First-principles data

Q: What does r2SCAN+D3 give for LaCoGe3 (No. 107)?
A: The Co spin moment is 0.00 μ_B.

Q: What does PBE0 give for UO (Fm-3m)?
A: The net magnetization is 1.1 μ_B/atom.

Task: estimate the vdW-DF3-opt2 result for Fe2Ge3 (No. 116).
Answer: cell length a 5.504 Å and c-axis lattice parameter 8.939 Å
Experiment gives Fe2Ge3 (P-4c2) a = 5.599, c = 8.953 Å (single crystal, 298 K, single-crystal X-ray diffraction).

Task: estimate the vdW-DF-cx result for scheelite lithium gadolinium fluoride.
Answer: net magnetization 1.2 μ_B/atom

Q: What does revPBE give for D024 ZrPd3?
A: The average volume per atom is 17 Å³ per atom.
When it is measured, the volume is 15.74 Å³/atom (diffraction).

Task: estimate the DFT-PBEsol result for ytterbium hexaboride (No. 221).
Answer: calculated electronic band gap 0.0 eV
As measured, it has a band gap of 0.3 eV (approximate, B 2p to Yb 5d).

Q: What does G0W0@r2SCAN, plus r2SCAN's shift by spin-orbit coupling give for tetragonal cadmium phosphide (structure from r2SCAN relaxation)?
A: The calculated electronic band gap is 0.4 eV.
Measurements on it find a band gap of 0.5 eV (tetragonal, approximate value).

Task: estimate the rev-vdW-DF2 result for Mn3Sn (No. 194).
Answer: Mn spin moment 2.41 μ_B
Experimentally, it has an ordered moment of 3 μB (hexagonal, AB-stacked breathing kagome, for Mn, neutron diffraction).

Q: What does B3LYP give for thallium tetrathiophosphate (No. 62) (geometry optimized at the r²SCAN+rVV10 level) (remark: it relaxed far from the starting structure)?
A: The calculated smallest direct band-gap energy E_g,dir is 3.10 eV.
In experiments on it, the band gap is 2.2 eV (from P K emission and absorption edges, error 0.3 eV, X-ray emission and absorption).

Q: What does DFT (LDA) give for cadmium oxide (No. 225)?
A: The E_f is -1.2 eV/atom.
As measured, it has a formation enthalpy of -61.7 kcal/mol (monteponite, 298 K).

Task: estimate the revPBE+D3 result for δ′-LiAl3 (No. 221).
Answer: average volume per atom 15 Å³ per atom

Q: What does DFT (LDA) give for xenotime terbium phosphate?
A: The average volume per atom is 12 Å³ per atom.
As measured, it has a volume of 12.18 Å³/atom (diffraction).

Task: estimate the DFT-r2SCAN result for α-Zr (P63/mmc).
Answer: crystal cohesive energy 5.67 eV/atom
Measurements on it find a cohesive energy of 6.33 eV per atom (sublimation energy).

Q: What does optB86b-vdW give for PbTaSe2 (No. 187)?
A: The net magnetization is 0.0 μ_B/atom.

Task: estimate the DFT (LDA) result for matlockite-type SrClF (P4/nmm).
Answer: E_f -3.5 eV/atom

Q: What does PBE0 give for LiYbW2O8 (No. 13)?
A: The average volume per atom is 12 Å³ per atom.
As measured, it has a volume of 11.82 Å³/atom (diffraction).

Task: estimate the DFT-HSE06 result for zinc blende beryllium sulfide (structure from r2SCAN relaxation).
Answer: calculated smallest direct band-gap energy E_g,dir 6.79 eV

Task: estimate the DFT-r2SCAN result for Ru2MnGe (No. 225).
Answer: E_f -0.3 eV/atom

Q: What does HSE06+D3 give for antifluorite magnesium silicide?
A: The modulus of elasticity in shear (isotropic) is 55.0 GPa, the E (polycrystalline average) is 128 GPa, the orientation-averaged Poisson's ratio is 0.166, the second-order elastic constant C11 is 137 GPa, the second-order elastic constant C12 is 27.5 GPa and the second-order elastic constant C13 is 27.5 GPa.
As measured, it has a shear modulus of 47.6 GPa (Voigt average from measured stiffnesses), a Young's modulus of 110 GPa (resonant ultrasound), a Poisson's ratio of 0.18, a C11 of 121 GPa and a C12 of 22 GPa.

Task: estimate the RPBE result for Tm2CdS4 (No. 227).
Answer: E_f -1.6 eV/atom

Q: What does DD-r2SCANH with spin-orbit coupling give for aluminum antimonide (geometry optimized at the r²SCAN+rVV10 level)?
A: The calculated smallest direct band-gap energy E_g,dir is 2.33 eV.
Measurements on it find a smallest direct gap of 2.22 eV (300 K).

Task: estimate the rev-vdW-DF2 result for RbCuZrSe3 (Cmcm).
Answer: average volume per atom 25 Å³ per atom

Q: What does DFT-HSE06 give for AuTeI (No. 14)?
A: The E_f is -0.2 eV/atom.

Task: estimate the DFT-r2SCAN result for GdScO3 (Pnma).
Answer: cell length a 5.750 Å, length of lattice vector b 7.944 Å and c-axis lattice parameter 5.479 Å
Experiment gives it a = 5.481, c = 7.929 Å (orthorhombic perovskite, Pbnm setting, on the paper's own axes).

Task: estimate the MS2 result for molybdenum sesquisulfide (No. 11).
Answer: calculated electronic band gap 0.0 eV

Q: What does HSEsol give for Ba3MgNb2O9 (P-3m1)?
A: The average volume per atom is 13 Å³ per atom.
Experiment gives it a volume of 13.64 Å³/atom (diffraction).

Q: What does optB86b-vdW give for beta-sodium disulfide?
A: The average volume per atom is 22 Å³ per atom.
In experiments on Na2S2 (R-3m), the volume is 26.23 Å³/atom (diffraction).

Q: What does DFT-r2SCAN give for FeSb2O4 (P42/mbc)?
A: The crystal cohesive energy is 4.40 eV/atom.

Task: estimate the vdW-DF2 result for C (Fd-3m).
Answer: modulus of elasticity in shear (isotropic) 498 GPa, E (polycrystalline average) 1056 GPa, orientation-averaged Poisson's ratio 0.0606, second-order elastic constant C11 1018 GPa, second-order elastic constant C12 91.8 GPa and second-order elastic constant C13 91.8 GPa
In experiments on it, the shear modulus is 535.7 GPa (diamond), the Young's modulus is 1000 GPa (diamond, type IIa), the Poisson's ratio is 0.07 (diamond, indenter), the C11 is 1076.4 GPa (cubic, 298 K) and the C12 is 125.2 GPa (diamond).

Q: What does r2SCAN0 give for ilmenite-type magnesium titanate?
A: The average volume per atom is 10 Å³ per atom.
Experimentally, it has a volume of 10.26 Å³/atom (diffraction).

Q: What does PBE+D3 give for L12 YbIn3?
A: The cell length a is 4.581 Å.
Experiment gives YbIn3 (Pm-3m) a = 4.616 Å (ordered Cu3Au type).

Task: estimate the MS2 result for trippkeite copper(II) metaarsenite.
Answer: Cu spin moment 0.71 μ_B